Computed values

MnFeNi2 in P4/mmm
functional: RPBE
net magnetic moment: 0.00 μB per atom

hexagonal PbZnSc4 in P-6m2, #187
functional: SevenNet-0 (machine-learned potential)
elastic constant C11: 63.56 GPa
elastic constant C12: 81.54 GPa
elastic constant C13: 40.61 GPa
elastic constant C33: 97.26 GPa
elastic constant C44: 8.44 GPa

trigonal MoHfN2 in P-3m1, #164
functional: PBEsol
formation energy: -1.05 eV per atom

β-Fe2PO5, under uniaxial strain of -0.5% in the [110] direction
functional: r2SCAN
mean transverse strain: 0.181 %

trigonal Cd2CaP2 in P-3m1, #164, (0001) in-plane biaxial strain of -2%
functional: PBEsol
volume: 21.1 Å³ per atom
experiment: unstrained Cd2CaP2 (P-3m1): volume 22.28 Å³/atom (diffraction)

TiNbS4 in Cmmm
functional: PET-OMat-S (machine-learned potential)
lowest optical phonon at the zone centre (negative if imaginary): 57.64 cm⁻¹

monoclinic indium monotelluride in C2/m, #12
functional: PBE+D3(BJ)
remark: without LO-TO splitting
highest zone-center phonon frequency: 181 cm⁻¹

tetragonal BaTiO3 in P4mm, -0.75% biaxial strain in the (001) plane
functional: LDA
calculated smallest direct gap: 2.232 eV
experiment: unstrained BaTiO3 (tetragonal, P4mm): smallest direct gap 3.05 eV (single crystal, 298 K, from k^2 extrapolation, optical absorption edge)

tetragonal TiHgK2Te4 in I-42m, #121, (001) in-plane biaxial strain of -4.5%
functional: PBE
volume: 32.4 Å³ per atom

hexagonal Pt6RhIr in P-6m2, #187, -3.6% (0001) biaxial strain, out-of-plane dimension fixed
functional: r2SCAN
mean distance to the nearest neighbour: 2.624 Å
shortest distance from Rh to its first shell of neighbours: 2.634 Å
longest distance from Rh to its first shell of neighbours: 2.779 Å

rhombohedral Li2SbNbO6 in R-3, #148, +2% [11-20] uniaxial strain, lateral dimensions fixed
functional: PBE
remark: doubtful: it includes the strain energy of another functional's geometry
energy relative to the unstrained cell: -5.238 meV/atom

monoclinic ordered Si0.5Sn0.5 in Cm, #8
functional: r2SCAN
volume: 26.8 Å³ per atom

orthorhombic AlGaInAs3 in Imm2, #44
functional: HSE06@PBE
calculated smallest direct gap: 1.207 eV

orthorhombic Pb2AlLiO6 in Pmm2, #25
functional: SCAN
remark: doubtful
density of states within about 0.2 eV of the Fermi level: 0.152 states/eV per atom

rhombohedral In2TeP in R-3m, #166
functional: PBE
formation energy: -0.17 eV per atom

fluorite-type platinum dialuminide in Fm-3m, #225, (001) in-plane biaxial strain of -1%
functional: MEAM (force field)
energy relative to the unstrained cell: -11.16 meV/atom
mean in-plane stress, positive in tension: 9.219 GPa

trigonal Pb9SnSi6 in P3m1, #156
functional: PBE
volume: 33.0 Å³ per atom

rhombohedral GaInO3 in R3c, #161
functional: PBEsol
calculated smallest direct gap: 1.743 eV
experiment: GaInO3 (β-Ga2O3 type, C2/m): band gap 3.3 eV (approximate)

tetragonal lutetium niobate in P-4m2, #115, at 7.5 GPa
functional: r2SCAN
change in volume: -3.626 %

tetragonal Pb2MgSr2O7 in P-42_1m, #113
functional: r2SCAN
density: 5.774 g/cm³
mean distance to the nearest neighbour: 2.085 Å
lattice constant a: 8.500 Å
lattice constant c: 5.779 Å
mean distance from the Pb site to its 4 nearest neighbours: 2.070 Å

La2PbHfO6 in R-3, at 8 GPa
functional: vdW-DF-cx
mean electron effective mass: 1.43 electron masses

cubic RuVSi in F-43m, #216
functional: PW91
density of states within about 0.2 eV of the Fermi level: 1.492 states/eV per atom
mean Fermi velocity: 2.298 10⁵ m/s

NaNb4O5F in P4/mmm
functional: PBEsol
volume: 12.8 Å³ per atom

KPtS6I in P-31m
functional: PBEsol
calculated band gap: 0.00 eV

MgPb2Zn3Se6 in P31m
functional: PET-OMat-S+D3(BJ) (machine-learned potential)
remark: without LO-TO splitting
highest zone-center phonon frequency: 287 cm⁻¹

InSbSeTe2, sheet, on the lattice of BiSbSeTe2
functional: HSE06
remark: doubtful
electron affinity: 4.80 eV

monoclinic NbTaPdS6 in Cm, #8, under uniaxial strain of +0.75% in the [010] direction
functional: PBE+D3(BJ)
volume: 18.6 Å³ per atom

zinc-blende boron phosphide in F-43m, #216, -3% [110] uniaxial strain, lateral dimensions fixed
functional: GW (G0W0@PBEsol)
calculated smallest direct gap: 3.829 eV
experiment: BP (F-43m): smallest direct gap 4.25 eV (film, photo- and electroreflectance)

trigonal ordered In0.25Al0.75N in P3m1, #156
functional: LDA
hole mass (harmonic mean over directions): 0.721 m_e

rhombohedral FeTiLa2O6 in R-3, #148, (0001) in-plane biaxial strain of +1%
functional: MS2
net magnetic moment: 0.00 μB per atom

orthorhombic ordered K0.5Li0.5TaO3 in Pmm2, #25
functional: PBE
calculated smallest direct gap: 2.307 eV

LaLuO3 in Pnma, +3% uniaxial strain along [001], other dimensions held
functional: PBE0@PBE
calculated smallest direct gap: 7.961 eV
experiment: LaLuO3 (Pnma): optical gap 5.6 eV (at an unstated temperature, on a single crystal)